DFT results

compound  space group  method  remark  E_form [eV per atom]  measured
CuPtLa2N  P4/mmm  PBEsol  -  -0.8  -
Cu2SiS3  Imm2  PET-OMat-S (machine-learned potential)  -  -0.4  -
Ba3SrCu2O4Se2  I4mm  HSE06  -  -1.8  -
CdAg2SiSeTe3  Cm  BEEF-vdW  -  -0.2  -
CaAuAlSi2  I-4m2  r2SCAN  -  -0.4  -
Na3Fr2I2Cl3  Cm  PBEsol  -  -1.7  -
Pt3Ta2  I4/mmm  PET-OMat-S (machine-learned potential)  -  -0.6  -
Pb3Sc4Ge  Cm  PET-OMAD-S (machine-learned potential)  -  -0.5  -
ZrLiCsF6  P312  SCAN+rVV10  -  -3.7  -
NbTi2Si2  P4/mbm  PBEsol  -  -0.8  -
Y3HfZn4  P4/mmm  r2SCAN  -  -0.3  -
AuCuCs2O4  Amm2  MACE-MPA-0+D3(BJ) (machine-learned potential)  doubtful: it relaxed to a cell whose proportions differ from the given one's by over 8%  -1.0  -
Ni3Hf  Pm-3m  SOGGA  -  -0.5  Ni3Hf (P63/mmc): formation enthalpy = -200 kJ/mol, or -0.52 eV per atom
CsZnAs  P-6m2  PBEsol  -  -0.4  -
CsAu  Cmcm  PET-OMAD-S (machine-learned potential)  -  -0.2  -
Al2InScO6  P-3m1  mBEEF  -  -3.1  -
Hf3BN2  Immm  LDA  doubtful: it includes the strain energy of another functional's geometry  -1.7  -
Al2Ga2P3Sb  Amm2  PBEsol+D3(BJ)  doubtful: it includes the strain energy of another functional's geometry  -0.3  -
LuY3B4  Cm  PET-OMAD-S (machine-learned potential)  -  -0.4  -
Zn4SSeTe2  I-42m  WC  doubtful: it includes the strain energy of another functional's geometry  -0.5  -
Ba3Mg3Sb2AsH3  R3  r2SCAN+D3(BJ)  doubtful: it includes the strain energy of another functional's geometry  -1.0  -
Hg3La2Ba  P4/mmm  WC  -  -0.6  -
TaV2C2  R-3m  TPSS  -  -0.6  -
Ti3STe5  P3m1  vdW-DF  -  -0.9  -
V2C  R-3m  RPA@r2SCAN  -  -0.4  V2C (phase not stated): formation enthalpy = -147.5 kJ/mol (298 K)
Ga4InAs5  Imm2  PET-MAD-S 1.6 (machine-learned potential)  -  -0.4  -
AlIn4As3Sb2  Imm2  r2SCAN+SOC  doubtful: it includes the strain energy of another functional's geometry  -0.3  -
RuNb3  Fm-3m  RPA@r2SCAN  -  -0.2  -
LuCuSSe  P3m1  HSE06  doubtful: it includes the strain energy of another functional's geometry  -1.5  -
AuK4Cl3  Pm-3m  BEEF-vdW  -  -1.7  -
Pd10VTa  C2/m  HSE06  -  -0.5  -
GaBNP  Pmc2_1  HSE06  -  -0.3  -